Simulation summary

- KNaPo in P4/nmm: Hartree-Fock threshold energy for strong absorption (10 per micrometer) 7.170 eV, optical reflectivity at a wavelength of 589 nm 7.047 %, real refractive index (589 nm) 1.723, Im(ñ) at 589 nm 0.000, real refractive index (193 nm) 2.055, Im(ñ) at 193 nm 0.000
- ordered Sr2AlGeAs0.5P0.5 in Pm, no. 6: DFT (PBEsol) threshold energy for strong absorption (10 per micrometer) 0.977 eV, optical reflectivity at a wavelength of 589 nm 46.63 %, real refractive index (589 nm) 3.946, real refractive index (193 nm) 1.153, Im(ñ) at 193 nm 1.864
- CaAgSb in Pnma, no. 62: HSE06 hybrid DFT threshold energy for strong absorption (10 per micrometer) 1.857 eV, optical reflectivity at a wavelength of 589 nm 40.46 %, real refractive index (589 nm) 4.348, Im(ñ) at 589 nm 0.779, real refractive index (193 nm) 1.168, Im(ñ) at 193 nm 1.754
- NaVBr6 in F-43m: r2SCAN meta-GGA threshold energy for strong absorption (10 per micrometer) 0.895 eV, optical reflectivity at a wavelength of 589 nm 4.297 %, real refractive index (589 nm) 1.331, Im(ñ) at 589 nm 0.360, real refractive index (193 nm) 1.312, Im(ñ) at 193 nm 0.113
- As4Se2S3 in C2/c, no. 15, -1.2% uniaxial deformation along [100]: r2SCAN+D3(BJ) threshold energy for strong absorption (10 per micrometer) 1.761 eV, optical reflectivity at a wavelength of 589 nm 35.63 %, real refractive index (589 nm) 3.722, real refractive index (193 nm) 1.966, Im(ñ) at 193 nm 1.783
- Bi4Ge3O12 in I4/mmm, no. 139: r2SCAN+D3(BJ) threshold energy for strong absorption (10 per micrometer) 4.093 eV, optical reflectivity at a wavelength of 589 nm 18.53 %, real refractive index (589 nm) 2.511, Im(ñ) at 589 nm 0.000, real refractive index (193 nm) 2.431, Im(ñ) at 193 nm 1.623 [experiment: Bi4Ge3O12 (I-43d): refractive index = 2.15 (quoted scintillator value)]
- TiSeS4 in P2/m, no. 10: r2SCAN+D3(BJ) threshold energy for strong absorption (10 per micrometer) 1.101 eV, optical reflectivity at a wavelength of 589 nm 36.76 %, real refractive index (589 nm) 3.108, Im(ñ) at 589 nm 1.668, real refractive index (193 nm) 0.742, Im(ñ) at 193 nm 2.045
- tetragonal WO3 in P4/ncc, -0.75% uniaxial strain along [001]: TPSSh threshold energy for strong absorption (10 per micrometer) 2.641 eV, real refractive index (589 nm) 2.901, real refractive index (193 nm) 1.437, Im(ñ) at 193 nm 1.773 [experiment: unstrained WO3 (P21/c): refractive index = 2.5 (single crystal, 298 K, mean of principal indices, modified Chaulnes method)]
- YbFCl in P4/nmm, no. 129, at 12 GPa: SCAN threshold energy for strong absorption (10 per micrometer) 8.277 eV, optical reflectivity at a wavelength of 589 nm 9.200 %, real refractive index (589 nm) 1.871, Im(ñ) at 589 nm 0.000, real refractive index (193 nm) 2.135, Im(ñ) at 193 nm 0.003
- Li3TaO4 in I-43m: GW (G0W0@r2SCAN) threshold energy for strong absorption (10 per micrometer) 7.462 eV, optical reflectivity at a wavelength of 589 nm 9.065 %, real refractive index (589 nm) 1.861, Im(ñ) at 589 nm 0.000, real refractive index (193 nm) 2.211, Im(ñ) at 193 nm 0.000
- BeHg2Te3 in Cmc21, no. 36: HSE06 hybrid DFT threshold energy for strong absorption (10 per micrometer) 2.307 eV, optical reflectivity at a wavelength of 589 nm 32.92 %, real refractive index (589 nm) 3.664, Im(ñ) at 589 nm 0.308, real refractive index (193 nm) 1.858, Im(ñ) at 193 nm 2.401
- O in P42/mnm, no. 136: HSE06+D3 threshold energy for strong absorption (10 per micrometer) 8.435 eV, optical reflectivity at a wavelength of 589 nm 1.783 %, real refractive index (589 nm) 1.308, Im(ñ) at 589 nm 0.000, real refractive index (193 nm) 1.414, Im(ñ) at 193 nm 0.000 [experiment: O2 (solid): refractive index = 1.25 (4 K)]
- HgZn5S5Se in P3m1, -1.6% uniaxial strain along [0001]: M11 threshold energy for strong absorption (10 per micrometer) 6.941 eV, optical reflectivity at a wavelength of 589 nm 10.63 %, real refractive index (589 nm) 1.967, Im(ñ) at 589 nm 0.000, real refractive index (193 nm) 2.289, Im(ñ) at 193 nm 0.000
- Ta3SBr7 in Cm, no. 8: HSE06+D3(BJ) threshold energy for strong absorption (10 per micrometer) 1.728 eV, optical reflectivity at a wavelength of 589 nm 14.41 %, real refractive index (589 nm) 2.203, Im(ñ) at 589 nm 0.191, real refractive index (193 nm) 2.405, Im(ñ) at 193 nm 0.837
- NaCuSe in Cmme, no. 67, (001)-plane biaxial strain: +2%: DD-r2SCANH threshold energy for strong absorption (10 per micrometer) 4.445 eV, optical reflectivity at a wavelength of 589 nm 14.37 %, real refractive index (589 nm) 2.221, Im(ñ) at 589 nm 0.000, real refractive index (193 nm) 1.937, Im(ñ) at 193 nm 1.621
- LuAlB2O6 in R-3: TASK threshold energy for strong absorption (10 per micrometer) 8.339 eV, optical reflectivity at a wavelength of 589 nm 6.463 %, real refractive index (589 nm) 1.682, Im(ñ) at 589 nm 0.000, real refractive index (193 nm) 1.847, Im(ñ) at 193 nm 0.000
- LaNa3Te3 in R-3: r2SCAN meta-GGA threshold energy for strong absorption (10 per micrometer) 2.969 eV, optical reflectivity at a wavelength of 589 nm 19.85 %, real refractive index (589 nm) 2.607, Im(ñ) at 589 nm 0.000, real refractive index (193 nm) 1.318, Im(ñ) at 193 nm 1.602
- ZnGeF6 in P-31c: DFT (PBEsol) threshold energy for strong absorption (10 per micrometer) 5.564 eV, optical reflectivity at a wavelength of 589 nm 4.787 %, real refractive index (589 nm) 1.560, Im(ñ) at 589 nm 0.000, real refractive index (193 nm) 1.800, Im(ñ) at 193 nm 0.329
- Pb2Cd3SnS6 in P3m1, no. 156, with the lattice vectors of Pb2Cd3SnSe6: MS-PBEl (remark: doubtful: a control may not isolate what it is meant to, or may not be quite as described) threshold energy for strong absorption (10 per micrometer) 1.862 eV, optical reflectivity at a wavelength of 589 nm 36.46 %, real refractive index (589 nm) 3.882, Im(ñ) at 589 nm 0.777, real refractive index (193 nm) 1.300, Im(ñ) at 193 nm 1.579
- Ba3Ga3Si2SbO14 in P321: DFT (PBEsol) threshold energy for strong absorption (10 per micrometer) 4.437 eV, optical reflectivity at a wavelength of 589 nm 10.14 %, real refractive index (589 nm) 1.935, Im(ñ) at 589 nm 0.000, real refractive index (193 nm) 2.352, Im(ñ) at 193 nm 0.429
- ordered In0.8Al0.2P0.8Sb0.2 in Imm2, no. 44: HSE06 hybrid DFT threshold energy for strong absorption (10 per micrometer) 2.529 eV, optical reflectivity at a wavelength of 589 nm 30.64 %, real refractive index (589 nm) 3.457, Im(ñ) at 589 nm 0.270, real refractive index (193 nm) 1.459, Im(ñ) at 193 nm 2.608
- Sr3Sn2GeF18 in R32, no. 155: r2SCAN meta-GGA threshold energy for strong absorption (10 per micrometer) 7.399 eV, optical reflectivity at a wavelength of 589 nm 2.941 %, real refractive index (589 nm) 1.414, Im(ñ) at 589 nm 0.000, real refractive index (193 nm) 1.554, Im(ñ) at 193 nm 0.000
- CuPN2 in I-42d, no. 122: r2SCAN meta-GGA threshold energy for strong absorption (10 per micrometer) 3.501 eV, optical reflectivity at a wavelength of 589 nm 19.10 %, real refractive index (589 nm) 2.552, Im(ñ) at 589 nm 0.000, real refractive index (193 nm) 2.178, Im(ñ) at 193 nm 1.002
- CuNbO3 in P21/c, no. 14, (001) plane strained biaxially by +2%, remaining dimensions unchanged: HSE12s threshold energy for strong absorption (10 per micrometer) 2.525 eV, optical reflectivity at a wavelength of 589 nm 24.99 %, real refractive index (589 nm) 2.999, Im(ñ) at 589 nm 0.001, real refractive index (193 nm) 2.657, Im(ñ) at 193 nm 1.162
- PbGe2SSe2 in Imm2, no. 44: WC threshold energy for strong absorption (10 per micrometer) 1.255 eV, optical reflectivity at a wavelength of 589 nm 52.41 %, real refractive index (589 nm) 4.925, Im(ñ) at 589 nm 2.508, real refractive index (193 nm) 1.014, Im(ñ) at 193 nm 2.152
- PtTl2F6 in P-3m1, no. 164, -1.5% uniaxial deformation along [1-100]: HSE06 hybrid DFT threshold energy for strong absorption (10 per micrometer) 4.040 eV, optical reflectivity at a wavelength of 589 nm 9.735 %, real refractive index (589 nm) 1.907, Im(ñ) at 589 nm 0.000, real refractive index (193 nm) 2.256, Im(ñ) at 193 nm 0.060
- ordered Mg0.5Hg0.5GeP2 in I-4, no. 82: HSE06 hybrid DFT threshold energy for strong absorption (10 per micrometer) 2.683 eV, optical reflectivity at a wavelength of 589 nm 31.51 %, real refractive index (589 nm) 3.555, Im(ñ) at 589 nm 0.120, real refractive index (193 nm) 2.009, Im(ñ) at 193 nm 2.554
- NiAs-type BaO in P63/mmc, no. 194, (11-20)-plane biaxial strain: -1.6%: DFT (PBEsol) threshold energy for strong absorption (10 per micrometer) 3.678 eV, optical reflectivity at a wavelength of 589 nm 16.29 %, real refractive index (589 nm) 2.354, Im(ñ) at 589 nm 0.000, real refractive index (193 nm) 2.401, Im(ñ) at 193 nm 1.232 [experiment: unstrained BaO (Fm-3m): refractive index = 1.98 (at 589.3 nm, 293 K)]
- Cu3AgZn2Si2Te8 in C2, no. 5: TASK threshold energy for strong absorption (10 per micrometer) 1.877 eV, optical reflectivity at a wavelength of 589 nm 28.51 %, real refractive index (589 nm) 3.138, Im(ñ) at 589 nm 0.660, real refractive index (193 nm) 2.179, Im(ñ) at 193 nm 1.976
- K2SI3Br3 in Fmm2: DFT (PBEsol) threshold energy for strong absorption (10 per micrometer) 1.373 eV, optical reflectivity at a wavelength of 589 nm 36.96 %, real refractive index (589 nm) 3.322, Im(ñ) at 589 nm 1.549, real refractive index (193 nm) 2.575, Im(ñ) at 193 nm 0.823
- Hf4O4TeS3 in I4mm: r2SCAN+D3(BJ) threshold energy for strong absorption (10 per micrometer) 2.841 eV, optical reflectivity at a wavelength of 589 nm 25.22 %, real refractive index (589 nm) 3.016, Im(ñ) at 589 nm 0.062, real refractive index (193 nm) 2.448, Im(ñ) at 193 nm 1.786
- ordered YTa0.5Nb0.5O4 in P2, no. 3: DFT (PBEsol) threshold energy for strong absorption (10 per micrometer) 4.281 eV, optical reflectivity at a wavelength of 589 nm 16.59 %, real refractive index (589 nm) 2.374, Im(ñ) at 589 nm 0.000, real refractive index (193 nm) 2.486, Im(ñ) at 193 nm 1.006